Computed values

| crystal | space group | case | theory | remark | result | observed |
|---|---|---|---|---|---|---|
| Li4TaBiNb2O12 | R3 | +3% uniaxial strain along [0001], other dimensions held | r2SCAN+D3(BJ) | - | calculated smallest direct gap 2.433 eV | - |
| cadmium sulphate | No. 63 | in the CaSO$_4$ lattice | HSE06@PBE | - | calculated band gap 4.97 eV | - |
| wurtzite silver bromide | - | - | MACE-MPA-0+D3(BJ) (machine-learned potential) | - | volume 30.1 Å³ per atom | AgBr (Fm-3m): volume = 24.07 Å³/atom (diffraction) |
| Pd$_2$FeMn | No. 119 | - | PBEsol | not the ground state | volume 13.8 Å³ per atom | - |
| Cd$_2$MgS$_3$ | No. 186 | - | r2SCAN | - | lattice constant a 4.116 Å; lattice constant c 20.04 Å; density 3.901 g/cm³; mean distance to the nearest neighbour 2.497 Å; shortest distance from S to its first shell of neighbours 2.448 Å; longest distance from S to its first shell of neighbours 2.552 Å | - |
| Cr$_9$Sc$_2$Y | No. 166 | - | PBE | - | largest spin moment on one atom 0.000 μB | - |
| TiHf$_2$CN$_2$ | No. 44 | +2.25% biaxial strain in (001), no Poisson relaxation | PBEsol | - | density of states within about 0.2 eV of the Fermi level 0.328 states/eV per atom; energy relative to the unstrained cell 21.27 meV/atom; mean in-plane stress, positive in tension 13.62 GPa | - |
| ordered HfS$_{0.5}$Se$_{0.5}$Te | No. 156 | - | optB88-vdW | - | volume 27.2 Å³ per atom | - |